trigonal ordered Si₁.₅Sn₀.₅C (P3m1) (at 12 GPa) was studied in DFT-HSE06, where its theoretical VBM–CBM gap equals 0.00 eV.

chalcopyrite AlAgSe₂ (-0.8% uniaxial strain along [110]) was studied in DFT-HSE06, where its theoretical VBM–CBM gap equals 2.36 eV. In the lab, unstrained AlAgSe2 (I-42d) shows a band gap of 2.5 eV.

Within HSE06+D3, triclinic C₈H₁₂N₄ (P1̄) (+2.4% uniaxial strain along [001]) is found to have a theoretical VBM–CBM gap of 4.84 eV.

Within LAK, Mg2ZrMoN4 (P2/m) is found to have a theoretical VBM–CBM gap of 0.00 eV.

tetragonal intermetallic Pu₂Rh₂In (P4/mbm) was studied in HISS, where its theoretical VBM–CBM gap equals 0.00 eV.

Within DFT-HSE06, orthorhombic intermetallic TiTa₅NiPt (Pmm2) is found to have a theoretical VBM–CBM gap of 0.00 eV.

rock-salt TlCl (Fm-3m) was studied in QSGW, where its theoretical VBM–CBM gap equals 4.13 eV. In experiments on TlCl (Pm-3m), the band gap is 3.22 eV (indirect).

InGaN2 (R3m) (+1.2% shear strain between [11-20] and [1-100]) was studied in HSE06@PBE, where its theoretical VBM–CBM gap equals 1.12 eV. As measured, In0.5Ga0.5N (alloy, wurtzite, P63mc) has a band gap of 1.75 eV (film, 295 K, optical absorption).

monoclinic intermetallic Co₂Pt₅Ni₅ (C2/m) was studied in r²SCAN+rVV10, where its theoretical VBM–CBM gap equals 0.00 eV.

Within DFT-r2SCAN, tetragonal intermetallic MoW₆Al (P4/mmm) is found to have a theoretical VBM–CBM gap of 0.00 eV.

Within DFT-HSE06, rhombohedral Bi₃PTe₆ (R3m) is found to have a theoretical VBM–CBM gap of 0.49 eV.

Within DFT-HSE06, C40 TiSi₂ (P6₂22) (+0.5% uniaxial strain along [1-100]) is found to have a theoretical VBM–CBM gap of 0.00 eV. Measurements on unstrained TiSi2 (face-centred orthorhombic, Fddd) find a band gap of 0 eV (a metal, no gap).

Within DFT-HSE06, hexagonal InTi₄N₂S (P6̄m2) is found to have a theoretical VBM–CBM gap of 0.00 eV.

6H-Ta₂Ba₄O₉ (P6₃/m) was studied in DFT-HSE06, where its theoretical VBM–CBM gap equals 5.66 eV.

rhombohedral N (R3̄c) (at 1 GPa) was studied in evGW0@r²SCAN, where its theoretical VBM–CBM gap equals 13.78 eV. In experiments on N2 (Pa-3), the optical gap is 8.5 eV (film, 6 K, VUV absorption).

Within rev-vdW-DF2, monoclinic SbP₅ (Cm) (-3% biaxial strain in the (001) plane) is found to have a theoretical VBM–CBM gap of 0.00 eV.

Within DFT-HSE06, monoclinic Cd₂Ag₃SbO₆ (C2/m) is found to have a theoretical VBM–CBM gap of 1.51 eV.

Within WC, orthorhombic intermetallic V₂Pd₃Pt₃ (Fmmm) is found to have a theoretical VBM–CBM gap of 0.00 eV.

Within PBEsol+D3(BJ), monoclinic C₇H₇NO₂S₄ (P2₁/c) is found to have a theoretical VBM–CBM gap of 1.29 eV.

Within r²SCAN0, monoclinic AuZnInSe₃ (gold zinc indium selenide) (Cm) (P1 order with 57% unlike pairs) is found to have a theoretical VBM–CBM gap of 2.33 eV.

Within DFT-HSE06, hexagonal BaO (barium oxide) (P6₃mc) is found to have a theoretical VBM–CBM gap of 3.56 eV. Experiment gives BaO (Fm-3m) a band gap of 3.8 eV.

monoclinic SnPt₄S₁₀ (tin platinum sulfide) (C2/m) was studied in HSE06+D3(BJ), where its theoretical VBM–CBM gap equals 1.61 eV.

Within DFT-PBEsol, monoclinic intermetallic W₃Mo₂Ru₃ (Pm) (at 15 GPa) is found to have a theoretical VBM–CBM gap of 0.00 eV.

Within mTASK, β-tridymite SiO₂ (+1.5% shear strain between [11-20] and [0001]) is found to have a theoretical VBM–CBM gap of 9.09 eV. Measurements on unstrained SiO2 (phase not stated) find a band gap of 9.0 eV (300 K).

orthorhombic intermetallic LaZn₄Ga₂ (Cmmm) was studied in DFT-HSE06, where its theoretical VBM–CBM gap equals 0.00 eV.

tetragonal Hg₂PoTe (P4/mmm) (+3% uniaxial strain along [110], other dimensions held) was studied in HSE12, where its theoretical VBM–CBM gap equals 0.00 eV.

inverse perovskite InLa₃N (+4.5% biaxial strain in the (001) plane) was studied in WC+SOC, where its theoretical VBM–CBM gap equals 0.00 eV.

Within HSEsol, Ce2Ir3PdSi4 (P-4m2) is found to have a theoretical VBM–CBM gap of 0.00 eV.

triclinic C₃H₆N₈ (P1̄) (at 1 GPa) was studied in HSE06+D3(BJ), where its theoretical VBM–CBM gap equals 5.24 eV.

Within DFT-HSE06, Pu2SOF2 (P-4m2) (P-4m2 order with 100% unlike pairs) (remark: doubtful) is found to have a theoretical VBM–CBM gap of 2.66 eV.

Within HSE06+D3(BJ), rhombohedral ordered Hf₀.₇₅Zr₀.₂₅Se₂ (R3̄m) is found to have a theoretical VBM–CBM gap of 0.99 eV.

Within AM05+SOC, tetragonal intermetallic MoCoPt₂ (P4/mmm) is found to have a theoretical VBM–CBM gap of 0.00 eV.